First-principles data

- YSc2In3N6 (space group Cm), (001) plane strained biaxially by -1.2%: PBE V/N 13 A^3/atom
- SrHfO3 (space group P4mm): SevenNet-l3i5+D3(BJ) (machine-learned potential) (remark: doubtful) V/N 14 A^3/atom
- beta-Nb2N (space group P-31m): PBEsol V/N 13 A^3/atom
- Ir4CoCu4Al7 (space group Cmm2), (100) plane strained biaxially by -2.25%: LDA V/N 13 A^3/atom
- ordered In0.5Al0.5N (space group P3m1): PBEsol V/N 13 A^3/atom
- YScAlN3 (space group P3m1), (0001) plane strained biaxially by +1%: MACE-MPA-0 (machine-learned potential) V/N 12 A^3/atom
- ordered Ge0.9375Si0.0625 (space group P3m1): GFN1-xTB (tight binding) V/N 24 A^3/atom
- NaCu3O2 (space group R-3m), at a pressure of 2.5 GPa: PBEsol V/N 14 A^3/atom
- LiNa2CuTe2 (space group P-6m2): PBEsol V/N 24 A^3/atom
- Ca2SbTaO6 (space group I4/m): MACE-MPA-0 (machine-learned potential) V/N 14 A^3/atom
- Mo6PtAl (space group Pm-3), (110) plane strained biaxially by -0.8%: EAM (force field) V/N 16 A^3/atom
- HfSiC2 (space group Cm), (001) plane strained biaxially by -3%: PET-MAD-S 1.6 (machine-learned potential) V/N 11 A^3/atom
- Pd2Ge (space group Pnma): PBEsol V/N 15 A^3/atom
- ordered AlP0.5As0.5 (space group Pm), -0.8% uniaxial strain parallel to [010]: PET-OMat-S+D3(BJ) (machine-learned potential) V/N 21 A^3/atom
- ordered InP0.25As0.5Sb0.25 (space group Cm): PBE V/N 30 A^3/atom
- In2GaSb3 (space group P3m1), +2% biaxial strain in the (0001) plane: PBEsol V/N 34 A^3/atom
- sphalerite ZnTe, (001) plane strained biaxially by +2.4%: LDA V/N 27 A^3/atom [lab value: unstrained ZnTe (F-43m): volume 28.22 Å³/atom (diffraction)]
- Li4AgCl5 (space group I4/mmm): PET-MAD-S 1.6 (machine-learned potential) V/N 18 A^3/atom
- Zr5C2N3 (space group R-3m), (0001) plane strained biaxially by -2.4%: PBEsol V/N 12 A^3/atom
- TiNbO4 (space group Pmma), -1.5% uniaxial strain along [010]: PBEsol V/N 18 A^3/atom
- CuInAsCl (space group I2_12_12_1), (001) plane strained biaxially by +2.4%: PET-MAD-S 1.6 (machine-learned potential) V/N 25 A^3/atom
- Cs2AuAsI6 (space group I4/mmm): PBEsol V/N 38 A^3/atom
- InGa2P3 (space group Imm2), at a pressure of 1 GPa: PET-MAD-S 1.6 (machine-learned potential) V/N 22 A^3/atom
- R8 Ge: Tersoff (force field) V/N 21 A^3/atom [lab value: Ge (Fd-3m): volume 22.64 Å³/atom (298 K, diffraction)]